DFT results

| compound | symmetry | case | expt. | theory | remark | result |
|---|---|---|---|---|---|---|
| wolframite-type NiWO$_{4}$ | - | -0.75% uniaxial strain along [001] | - | PBEsol+U | doubtful | direction-averaged hole mass m$_{h}$ (harmonic mean) 1.626 mₑ |
| Mn$_{3}$Co$_{2}$Ni | P4/mmm, no. 123 | +1.6% biaxial strain in the (001) plane | - | PBE | - | magnetization M 2.1 μB per atom |
| LiZnH$_{2}$ | P4/mmm, no. 123 | - | - | r²SCAN | - | heat of formation 0.0 eV/atom |
| VSbCl | P3m1, no. 156 | on the lattice of TaSbCl | - | PBE+D3(BJ) | doubtful | density of states within about 0.2 eV of the Fermi energy 0.496 states/eV per atom; near-E$_{F}$ spin polarization -1.90 % |
| Sr2SnZrO6 | P4/mmm | at 12 GPa | - | PBEsol | - | (V − V$_{0}$)/V$_{0}$ -6.207 % |
| BaPbS$_{2}$ | R-3m, no. 166 | - | - | SevenNet-0 (machine-learned potential) | without LO-TO splitting | highest optical phonon frequency at Γ 230 1/cm |
| YAl$_{4}$BN$_{6}$ | P3m1, no. 156 | - | - | rSCAN | doubtful: it includes the strain energy of another functional's geometry | heat of formation -1.2 eV/atom |
| Pt3Ni3GeSi2 | P-6 | - | - | TPSS | doubtful: it includes the strain energy of another functional's geometry | heat of formation -0.6 eV/atom |
| BaAlSi | P-6m2 | - | - | r²SCAN | - | density 3.825 g/cm3; mean nearest-neighbour distance 2.856 Å; cell parameter a 4.302 Å; lattice constant c 5.211 Å; average distance from the Si site to its 3 nearest neighbors 2.484 Å |
| ordered Sn$_{0.125}$Si$_{0.875}$ | P-43m, no. 215 | -1% biaxial strain in the (001) plane | - | PET-OMAD-S (machine-learned potential) | - | ΔE vs. the undeformed cell 1.557 meV atom⁻¹; average in-plane stress (tensile positive) -1.199 GPa |
| CuAu-ordered In$_{0.5}$Ga$_{0.5}$P | - | - | - | PBE | - | bulk modulus 67 GPa |
| ordered GaP$_{0.25}$As$_{0.75}$ | P-43m, no. 215 | on the lattice of In4PAs3 | GaP0.25As0.75 (alloy, F-43m): band gap 1.72 eV (film, photoluminescence) | PBEsol | - | computed bandgap energy 0.0 eV |
| Sc$_{2}$LuAlO$_{6}$ | R3, no. 146 | - | - | PBE | - | bulk modulus 177 GPa |
| HfRhGe | P-62m, no. 189 | -2% biaxial strain in the (0001) plane | - | PET-OMat-S (machine-learned potential) | - | ΔE vs. the undeformed cell 8.775 meV atom⁻¹; average in-plane stress (tensile positive) -4.176 GPa |
| ordered MnSe$_{0.5}$Te$_{0.5}$ | P-6m2, no. 187 | - | - | optB88-vdW | - | heat of formation -0.2 eV/atom |
| PbSn$_{5}$O$_{6}$ | P4mm, no. 99 | -1.5% biaxial strain in the (001) plane | - | rev-vdW-DF2 | - | volume per atom 18 Å3/atom |
| In8TeSeS6 | Cm | - | - | PBE | doubtful: the result may have an error that comes from the set-up or the analysis | electron band mass 0.41 mₑ |
| Pb2SeTe | R-3m | at 2 GPa | - | PBEsol | - | (V − V$_{0}$)/V$_{0}$ -3.689 % |
| Al$_{4}$TeSe$_{2}$S | P3m1, no. 156 | - | - | PBE+D3(BJ) | - | lowest optical phonon frequency at Γ (imaginary shown as negative) 22.81 1/cm; average high-frequency dielectric constant 7.152; static refractive index n(0) averaged over directions 2.674 |
| ordered Mg$_{0.5}$Cd$_{0.5}$Te | R-3m, no. 166 | - | - | PBEsol | - | density 6.132 g/cm3; mean nearest-neighbour distance 2.973 Å; cell parameter a 4.216 Å; lattice constant c 20.68 Å; average distance from the Mg site to its 6 nearest neighbors 2.963 Å |
| In$_{3}$NSb$_{2}$ | Immm, no. 71 | at 4.5 GPa | - | PBE+D2 | - | density of states within about 0.2 eV of the Fermi energy 0.319 states/eV per atom |
| SnGeRhVTe$_{6}$ | - | two-dimensional (2D) nanosheet, +2.4% biaxial strain in its plane | - | HSE06 | - | magnetization M 0.2 μB per atom |
| ZnGa2PbO6 | P-6m2 | - | - | r²SCAN | doubtful | density of states within about 0.2 eV of the Fermi energy 0.125 states/eV per atom |
| HfSnGe$_{2}$O$_{8}$ | I-4, no. 82 | - | - | AM05 | doubtful | direction-averaged hole mass m$_{h}$ (harmonic mean) 4.648 mₑ |